Calculations on alpha-GeSe in Pnma with HSE06 yield a calculated electronic band gap of 1.33 eV. Measurements on GeSe (Pnma) find a band gap of 1.08 eV (powder, optical reflectance). Calculations on SrCa3Sb4S8F4 in P1 with DD-r²SCANH with spin-orbit coupling yield a calculated electronic band gap of 1.48 eV. Calculations on olivine-type Mg2Se4Sn with HSE06 yield a calculated electronic band gap of 2.37 eV. Calculations on Al3GeSb3Sn in R3m with HSE06 yield a calculated electronic band gap of 0.92 eV.